With r²SCAN, we obtain for dicobalt nitride (Co2N) in Cmmm a magnetic moment of 1.01 μB per atom.
Calculations on Ge3TaSb23Se43 in R3 with r²SCAN+rVV10 yield a density of 4.51 g/cm³, an energy above competing phases of 106 meV/atom and a cohesive energy of 3.08 eV/atom.
Calculations on Al24MnTi7 in P4mm with r²SCAN yield a magnetic moment of 0.00 μB per atom.
With r²SCAN, we obtain for Cu3YGe2 in Pmmn a density of 7.40 g/cm³, an energy above competing phases of 46 meV/atom, a cohesive energy of 4.34 eV/atom and a states at Fermi level of 0.33 per eV per atom.
With PBEsol, we obtain for Cu2PdSb2 in P63/mmc a magnetic moment of 0.00 μB per atom.
With r²SCAN, we obtain for WTa2Al6O9 in P321 a magnetic moment of 0.00 μB per atom.
Calculations on Bi5Fe3O12 in P1 with r²SCAN+rVV10 yield a formation energy of -1.41 eV per atom.
With HSE06, we obtain for ZrScY2O5N in P31m a calculated least direct gap of 3.36 eV and a calculated band gap with spin-orbit coupling of 3.27 eV.
With r²SCAN, we obtain for V2CrFeAgCsO9 in P21/m a shear modulus of 22 GPa and a Young's modulus of 57 GPa.
With r²SCAN, we obtain for the (211) surface of Ni3InN in Pm-3m (no spin) a surface energy of 1.51 J/m².
With r²SCAN, we obtain for Pd6Co2B in P-3m1 a formation energy of -0.04 eV per atom.
In the lab, Ca3(BO3)2 (R-3c) shows a volume of 11.59 Å³/atom (diffraction). With PBE0, we obtain for calcium orthoborate (Ca3(BO3)2) in R-3c a volume of 11.6 Å³ per atom.
With r²SCAN+rVV10, we obtain for Cs2CuGaI6 in Pm a magnetic moment of 0.00 μB per atom.
With r²SCAN+U, we obtain for Ni2In4O9 in Cmcm a volume of 11.9 Å³ per atom.
Calculations on Fr4MnCl6 in P4/m with r²SCAN+U+rVV10 yield a volume of 33.1 Å³ per atom.
With r²SCAN+rVV10, we obtain for Sn2MgP2 in R-3m a density of 4.84 g/cm³, a cohesive energy of 3.42 eV/atom and a states at Fermi level of 0.194 per eV per atom.
With r²SCAN, we obtain for Co2Mn6Ti3Zr in P3m1 a magnetic moment of 1.31 μB per atom.
With r²SCAN, we obtain for spinel Cu2GeO4 a formation energy of -1.18 eV per atom.
With r²SCAN+rVV10, we obtain for Cu2SiO6Se in P-1 a volume of 13.1 Å³ per atom.
Calculations on RuCu3Si3 in P21/m with r²SCAN yield a density of 7.28 g/cm³, an energy above competing phases of 226 meV/atom, a cohesive energy of 4.63 eV/atom and a states at Fermi level of 0.23 per eV per atom.
With r²SCAN, we obtain for ZrNiCu2 in C2/m a density of 8.39 g/cm³, an energy above competing phases of 66 meV/atom, a cohesive energy of 4.74 eV/atom and a states at Fermi level of 0.49 per eV per atom.
With r²SCAN with spin-orbit coupling, we obtain for CaAuSb in P63/mmc a band gap by r2SCAN with spin-orbit coupling of 0.00 eV.
Calculations on SnCrF7 in P4/mbm with r²SCAN+U+rVV10 yield a formation energy of -2.72 eV per atom.
With HSE06, we obtain for Tc2CrO2F7 in C2/c a calculated band gap of 2.29 eV.
Calculations on Ti2Ca3Sr3Ge4O18 in P1 with HSE06 yield a calculated least direct gap of 4.59 eV and a calculated band gap with spin-orbit coupling of 4.59 eV.
Calculations on MgSiO5Te in C2/c with r²SCAN+rVV10 yield a formation energy of -2.36 eV per atom.
Calculations on V3SrNSe4 in C2/m with r²SCAN yield a formation energy of -1.30 eV per atom.
With PBEsol, we obtain for Mn6Ti4GeSi in P-3m1 a magnetic moment of 0.00 μB per atom.
With the learned potential PET-MAD, at its own relaxed structure and not DFT's, we obtain for Sn2Ga2O7 in C2/m a volume in a learned potential, at its own relaxed structure of 11.21 Å³ per atom, a formation energy in a learned potential, at its own relaxed structures of -1.904 eV per atom and an energy above rivals in a learned potential, at its own relaxed structures of 60 meV per atom.
With r²SCAN, we obtain for NaTiC2N4 in R-3m a volume of 11.6 Å³ per atom.
Calculations on CoPd2ZrO6 in Imma with r²SCAN+U (remark: the magnetic order is undecided) yield a largest atomic moment of 1.92 μB, a magnetisation of 0.11 T and a size of the spin polarisation at Fermi level of 30 %.
Calculations on Tc2LaBa2O6N in I4/mmm with HSE06 yield a calculated least direct gap of 2.22 eV.